| formula | space group | case | theory | theoretical minimum direct energy gap [eV] | measured |
|---|---|---|---|---|---|
| h-boron nitride | - | +1.6% uniaxial strain along [1-100] | rev-vdW-DF2 | 3.458 | BN (hexagonal (layered), P63/mmc): smallest direct gap 6.42 eV (film, 300 K, photocurrent excitation spectroscopy) |
| h-magnesia | P6_3/mmc | started as wurtzite | HSE06@PBE | 5.201 | MgO (rock-salt, Fm-3m): band gap 7.8 eV (approximate) |
| CdSeTe2Zn2 | Cm | +1.2% biaxial strain in the (010) plane | PBE0@PBE | 2.035 | - |
| geikielite (magnesium metatitanate) | - | - | GW (G0W0@PBE) | 5.654 | band gap 3.7 eV (geikielite) |